Simulation summary

Zn2Na2CSe in P4mm, tetragonal, +1.2% axial strain in the [001] direction; GGA-PBEsol; volume 17.4 Å³ per atom
bismuth oxide in P-4b2, tetragonal; MACE-MPA-0 (machine-learned potential); volume 18.9 Å³ per atom [measured: volume = 16.88 Å³/atom (diffraction)]
TaNbP2 in Imm2, +1.6% biaxial strain in the (001) plane; GGA-PBE; volume 16.2 Å³ per atom
tetradymite-type Sb2SeTe2; vdW-DF-C09; volume 30.9 Å³ per atom [measured: volume = 30.32 Å³/atom (302 K, diffraction)]
BaSrTi2O6 in P4/mmm; RPBE; volume 12.9 Å³ per atom
AlBP2 in P-3m1, trigonal; DFT-LDA; volume 14.4 Å³ per atom
AlTaO4 in P-4m2, at 4 GPa; PET-OMat-S (machine-learned potential); volume 9.9 Å³ per atom [measured: AlTaO4 (C2/m) at ambient pressure: volume = 11.73 Å³/atom (diffraction)]
NiPdCoRu in Pmmm, orthorhombic, -3% (001) biaxial strain; PET-OMat-S (machine-learned potential); volume 12.5 Å³ per atom
PbSrNb2O6 in P4/mmm; SevenNet-0 (machine-learned potential); volume 13.7 Å³ per atom
MoNbTaP3 in P3m1, trigonal, +1% (0001) biaxial strain; GGA-PBEsol; volume 15.2 Å³ per atom
α-thallium; LAK; volume 35.8 Å³ per atom [measured: volume = 28.04 Å³/atom (5 K, diffraction)]
zinc-blende indium arsenide, +0.75% axial strain in the [111] direction; DFT-LDA; volume 27.5 Å³ per atom [measured: unstrained InAs (F-43m): volume = 27.79 Å³/atom (diffraction)]
Cu2AgPt in R-3m, rhombohedral, -0.8% axial strain in the [0001] direction; PET-OMAD-S (machine-learned potential); volume 13.7 Å³ per atom
Mo2Ti2ZrHfN6 in Pm, monoclinic, +1% (001) biaxial strain; GGA-PBE; volume 10.8 Å³ per atom
Zr2BiLiO6 in P4/mmm, tetragonal; r²SCAN; volume 13.8 Å³ per atom
Ti2GeSi3 in Aem2; GGA-PBEsol; volume 14.4 Å³ per atom
Zr2HfBa3O9 in Cmmm, orthorhombic; GGA-PBE; volume 15.1 Å³ per atom
Ti2ZrSi2Ge in Cmmm, orthorhombic, pressure: 15 GPa; PET-OMat-S (machine-learned potential); volume 14.7 Å³ per atom
Pb2HfSnO6 in P4/mmm; PET-OMat-S (machine-learned potential); volume 14.2 Å³ per atom
Ni2Ti2GeSi3 in Pm, monoclinic, +3% (001) biaxial strain; GGA-PBE; volume 14.6 Å³ per atom
ordered Hf0.375Ti0.625N in P2/m, monoclinic, +2% (001) biaxial strain; r²SCAN; volume 10.6 Å³ per atom
ordered InP0.875As0.125 in Cm, monoclinic; GFN1-xTB (tight binding); volume 27.7 Å³ per atom
SrH4O3 in Pmc21, -1.6% biaxial strain in the (100) plane; PET-OMat-S+D3(BJ) (machine-learned potential); volume 9.2 Å³ per atom
MnPt2Al in Fm-3m; PET-OMat-S (machine-learned potential); volume 14.8 Å³ per atom
MoWS2Se2 in P-3m1, trigonal; r2SCAN+D3(BJ); volume 19.2 Å³ per atom
Ga2SiO5 in Pnnm; SevenNet-l3i5+D3(BJ) (machine-learned potential); volume 11.9 Å³ per atom
Zn6S3SeTe2 in P3m1, +0.8% biaxial strain in the (0001) plane; Stillinger-Weber (force field); volume 23.6 Å³ per atom
Li4SbNi3O8 in R-3m, rhombohedral; PBE+U; volume 9.4 Å³ per atom
ScZn2Se3F in P-6m2, at 8 GPa; PET-OMAD-S (machine-learned potential); volume 15.9 Å³ per atom
MoTa in R-3m, rhombohedral; GGA-PBE; volume 17.4 Å³ per atom
MnPtSb in I-4m2, tetragonal; GGA-PBE (remark: not the ground state); volume 20.3 Å³ per atom [measured: MnPtSb (F-43m): volume = 19.86 Å³/atom (diffraction)]
Ho2Ti2Mn4Si7 in I4/mmm; GGA-PBE; volume 14.8 Å³ per atom